NaHg2AsBr2 (I-42d) by r2SCAN+rVV10 -> D_calc 5.89 g/cm3, cohesive energy (E_coh) 2.16 eV/atom
BeNi₂F₉ (P1, triclinic) by r2SCAN+U -> D_calc 3.80 g/cm3, energy relative to the most stable decomposition products 44 meV atom⁻¹
CsCrF₃ (C2/c, monoclinic) by r2SCAN+U -> magnetization M 0.00 Bohr magnetons per atom
BaHfN2 (P4/nmm) by HSE06 -> atomic volume 17.9 Å³/atom
MgCo₃O₆ (C2/m, monoclinic) by r2SCAN+U -> theoretical smallest direct gap 1.61 eV
CoMnFeTaO₆ (R3, rhombohedral) by r2SCAN -> D_calc 6.86 g/cm3, cohesive energy (E_coh) 5.87 eV/atom
Mg₂MnAs₂ (Ibam, orthorhombic) by PBE -> magnetization M 0.00 Bohr magnetons per atom
Sr₂RuH₄ (I4/mmm, tetragonal) by r2SCANh -> theoretical smallest direct gap 0.76 eV, D_calc 4.45 g/cm3
Li₅PO (C2/m, monoclinic) by HSE06 -> theoretical VBM–CBM gap 2.24 eV
Li2AuF5 (I4/mcm) by HSE06 -> atomic volume 15.1 Å³/atom
KNaPd2S4 (C2/m) by r2SCAN+rVV10 -> atomic volume 21.0 Å³/atom
VMn2Si6 (C222) by r2SCAN -> formation energy from the elements -0.26 eV/atom
Rb₂NaMnCl₆ (P2₁/c, monoclinic) by r2SCAN+U -> magnetization M 0.40 Bohr magnetons per atom
Th3Pt3As4 (I-43d) by PBE -> atomic volume 22.1 Å³/atom
LiCaSiB₇ (Pmc2₁, orthorhombic) by r2SCAN -> shear modulus G 68 GPa, tensile modulus 173 GPa
LiCuP₂N₄ (I4̄, tetragonal) by r2SCAN -> magnetization M 0.00 Bohr magnetons per atom
SrPaTaO₆ (P6̄c2, hexagonal) by HSE06 -> theoretical VBM–CBM gap 5.25 eV
BN (boron nitride) (P6₃mc, hexagonal) by r2SCAN+rVV10 -> atomic volume 5.9 Å³/atom [observed: BN (F-43m): volume = 5.91 Å³/atom (diffraction)]
BaAl₂O(BO₃)₂ (Cm, monoclinic) by r2SCAN -> formation energy from the elements -3.04 eV/atom
Ag₂Co₂SnS₅ (C2, monoclinic) by r2SCAN -> D_calc 4.75 g/cm3, energy relative to the most stable decomposition products 31 meV atom⁻¹, cohesive energy (E_coh) 3.71 eV/atom
VO (vanadium monoxide) (Pmmn, orthorhombic) by r2SCAN -> D_calc 5.72 g/cm3, energy relative to the most stable decomposition products 16 meV atom⁻¹, cohesive energy (E_coh) 5.98 eV/atom [observed: VO (Fm-3m): density = 5.758 g/cm³, cohesive energy = 1195 kJ/mol, or 6.193 eV per atom (heats of formation)]
KGd₄O₂N₃ (R3̄m, rhombohedral) by HSE06 -> formation energy from the elements -2.06 eV/atom
Na₂Tl₅In (I4/mmm, tetragonal) by r2SCAN -> D_calc 8.92 g/cm3, energy relative to the most stable decomposition products 13 meV atom⁻¹, cohesive energy (E_coh) 1.97 eV/atom, electronic density of states at the Fermi level N(EF) 0.48 per eV per atom
OsTcCl6 (P-31m) by r2SCAN+rVV10 -> atomic volume 23.2 Å³/atom
hexagonal antiperovskite Ba₃SbN by r2SCAN+rVV10 -> bulk modulus K 31 GPa
orthorhombic B₆Se by r2SCAN+rVV10 -> D_calc 3.60 g/cm3, energy relative to the most stable decomposition products -97 meV atom⁻¹, cohesive energy (E_coh) 5.98 eV/atom
CaPdPb (P6̄2m, hexagonal) by PBE -> formation energy from the elements -0.62 eV/atom
V₃AlC (Pm3̄m, cubic) by r2SCAN -> atomic volume 12.7 Å³/atom
TiMnGa (P63/mmc) by PBE -> magnetization M 0.64 Bohr magnetons per atom
cubic perovskite rubidium magnesium fluoride by r2SCAN -> electronic contribution to the dielectric constant from r2SCAN 2.14
Sr₂AlRuO₆ (Fm3̄m, cubic) by r2SCAN -> D_calc 5.81 g/cm3, cohesive energy (E_coh) 5.67 eV/atom
KSrSb (Pnma, orthorhombic) by r2SCANh -> atomic volume 40.0 Å³/atom